Computed values

SevenNet-l3i5+D3(BJ) (machine-learned potential) gives Al₂BiLaO₆ (P4/mmm) an isotropic shear modulus μ (Hill approximation) of 114.4 GPa, a Hill Young's modulus EH of 290.8 GPa, a c11 of 313.9 GPa, a c12 of 164.6 GPa, a c13 of 153.1 GPa and a c33 of 340.3 GPa.
PET-MAD-S 1.6 (machine-learned potential) gives Mg₂STe₄Zn₃ (Cm) an isotropic shear modulus μ (Hill approximation) of 19.95 GPa and a Hill Young's modulus EH of 52.19 GPa.
MACE-MPA-0 (machine-learned potential) gives CCrTi (R3m) an isotropic shear modulus μ (Hill approximation) of 54.56 GPa, a Hill Young's modulus EH of 147.1 GPa, a c11 of 310.4 GPa, a c12 of 123.5 GPa, a c13 of 128.5 GPa and a c33 of 159.6 GPa.
SevenNet-0 (machine-learned potential) gives ErZrC2 (R-3m) an isotropic shear modulus μ (Hill approximation) of 107.7 GPa, a Hill Young's modulus EH of 270.2 GPa, a c11 of 325.0 GPa, a c12 of 105.2 GPa, a c13 of 118.8 GPa and a c33 of 315.7 GPa.
GGA-PBE predicts that Al₂GaN₃ (P3m1) has an isotropic shear modulus μ (Hill approximation) of 114.2 GPa, a Hill Young's modulus EH of 284.5 GPa, a c11 of 355.7 GPa, a c12 of 122.6 GPa and a c13 of 90.61 GPa.
GGA-PBEsol gives rock-salt TlBr (Fm-3m) an isotropic shear modulus μ (Hill approximation) of 7.38 GPa, a Hill Young's modulus EH of 19.82 GPa, a c11 of 49.01 GPa, a c12 of 7.26 GPa and a c44 of 3.02 GPa. When TlBr (CsCl type, Pm-3m) is measured, the shear modulus is 8.96 GPa (single crystal, 298 K, Hill average of single-crystal constants, ultrasonic pulse). When TlBr (Pm-3m) is measured, the Young's modulus is 24 GPa.
MACE-MPA-0 (machine-learned potential) predicts that CSiO4 (P21) has an isotropic shear modulus μ (Hill approximation) of 42.73 GPa and a Hill Young's modulus EH of 102.9 GPa.
PET-OMat-S (machine-learned potential) predicts that IrNiRuSi₆ (Imm2) has an isotropic shear modulus μ (Hill approximation) of 39.41 GPa and a Hill Young's modulus EH of 109.3 GPa.
r²SCAN gives Cs₂NbO₆Ta (P4/mmm) an isotropic shear modulus μ (Hill approximation) of 127.1 GPa, a Hill Young's modulus EH of 311.3 GPa, a c11 of 366.2 GPa, a c12 of 99.68 GPa and a c13 of 99.51 GPa.
GGA-PBEsol gives CdS (P63mc) (on the lattice of CdSe) an isotropic shear modulus μ (Hill approximation) of 19.84 GPa, a Hill Young's modulus EH of 49.41 GPa, a c11 of 60.73 GPa, a c12 of 21.26 GPa and a c13 of 15.28 GPa. When unstrained CdS (P63mc) is measured, the Young's modulus is 41 GPa (polycrystal, 298 K), the C11 is 90.7 GPa and the C13 is 47.9 GPa. When unstrained CdS (hexagonal, P63mc) is measured, the shear modulus is 15 GPa (polycrystal, 293 K). When unstrained CdS (wurtzite, P63mc) is measured, the C12 is 58.1 GPa (300 K).
PET-OMAD-S+D3(BJ) (machine-learned potential) gives CdCl₆Mg₂ (C2/m) an isotropic shear modulus μ (Hill approximation) of 13.86 GPa, a Hill Young's modulus EH of 35.08 GPa and a νH of 0.265.
GGA-PBEsol predicts that AlCuHf (F4̄3m) (remark: doubtful) has an isotropic shear modulus μ (Hill approximation) of 67.62 GPa, a Hill Young's modulus EH of 174.7 GPa, a c11 of 236.5 GPa, a c12 of 91.39 GPa, a c44 of 64.51 GPa and a νH of 0.292.
GFN1-xTB (tight binding) predicts that Al₇As₆P (R3) has an isotropic shear modulus μ (Hill approximation) of 29.27 GPa, a Hill Young's modulus EH of 76.81 GPa, a c11 of 114.0 GPa, a c12 of 48.79 GPa, a c13 of 41.39 GPa and a c33 of 121.5 GPa.
GFN1-xTB (tight binding) predicts that 2H-GeSi has an isotropic shear modulus μ (Hill approximation) of 37.59 GPa, a Hill Young's modulus EH of 96.75 GPa and a relative energy vs. the P3̄m1 polymorph of 11.78 meV atom⁻¹.
SevenNet-l3i5+D3(BJ) (machine-learned potential) gives arsenolite (diarsenic trioxide) (Fd3̄m) an isotropic shear modulus μ (Hill approximation) of 9.42 GPa, a Hill Young's modulus EH of 22.10 GPa, a c11 of 21.10 GPa, a c12 of 6.33 GPa, a c44 of 11.09 GPa and a νH of 0.173. In the lab, As2O3 (amorphous) shows a shear modulus of 4.5 GPa, a Young's modulus of 11.9 GPa and a Poisson's ratio of 0.32.
GFN1-xTB (tight binding) gives In5P3As2 (I-4m2) an isotropic shear modulus μ (Hill approximation) of 20.06 GPa, a Hill Young's modulus EH of 54.28 GPa, a c11 of 93.94 GPa, a c12 of 38.86 GPa, a c13 of 52.09 GPa and a c33 of 80.16 GPa.
PET-MAD-S 1.6 (machine-learned potential) predicts that HfSe₄Ti (Imma) has an isotropic shear modulus μ (Hill approximation) of 28.56 GPa, a Hill Young's modulus EH of 70.51 GPa, a νH of 0.234, a longitudinal acoustic velocity (polycrystalline average) of 3.627 km/s, a shear sound speed (polycrystalline) of 2.136 km/s and a Debye characteristic temperature from elastic data of 244.4 K.
PET-OMat-S (machine-learned potential) predicts that Be₄HgTe₅ (I4̄) has an isotropic shear modulus μ (Hill approximation) of 29.79 GPa, a Hill Young's modulus EH of 74.90 GPa, a c11 of 84.35 GPa, a c12 of 30.63 GPa, a c13 of 37.78 GPa and a c33 of 81.09 GPa.
MACE-MPA-0 (machine-learned potential) gives Hg₅S₃Se₂ (R3m) an isotropic shear modulus μ (Hill approximation) of 13.64 GPa, a Hill Young's modulus EH of 37.07 GPa, a c11 of 62.64 GPa, a c12 of 37.19 GPa, a c13 of 29.51 GPa and a c33 of 75.50 GPa.
MACE-MPA-0 (machine-learned potential) gives N₄Nb₃Ta (C2/m) an isotropic shear modulus μ (Hill approximation) of 79.75 GPa, a Hill Young's modulus EH of 218.1 GPa, a νH of 0.367, a longitudinal acoustic velocity (polycrystalline average) of 6.295 km/s, a shear sound speed (polycrystalline) of 2.884 km/s and a Debye characteristic temperature from elastic data of 433.0 K.
MACE-MPA-0 (machine-learned potential) predicts that AlN₂Y (P4/mmm) has an isotropic shear modulus μ (Hill approximation) of 111.4 GPa, a Hill Young's modulus EH of 273.9 GPa, a c11 of 343.3 GPa, a c12 of 68.71 GPa, a c13 of 101.7 GPa and a c33 of 287.6 GPa.
PET-OMat-S (machine-learned potential) predicts that HfO₅W (Pm) has an isotropic shear modulus μ (Hill approximation) of 61.90 GPa and a Hill Young's modulus EH of 158.5 GPa.
GGA-PBE predicts that cubic PbTiO3 (Pm-3m) has an isotropic shear modulus μ (Hill approximation) of 91.00 GPa, a Hill Young's modulus EH of 232.3 GPa, a c11 of 282.2 GPa, a c12 of 118.7 GPa and a c44 of 97.70 GPa. As measured, it has a C11 of 234 GPa (cubic paraelectric, 783 K) and a C44 of 62 GPa (cubic paraelectric, 783 K). As measured, PbTiO3 (P4mm) has a Young's modulus of 81 GPa (298 K).
MACE-MPA-0 (machine-learned potential) gives Ge₂Pt₃RuSi₂ (Pm) an isotropic shear modulus μ (Hill approximation) of 65.77 GPa and a Hill Young's modulus EH of 175.7 GPa.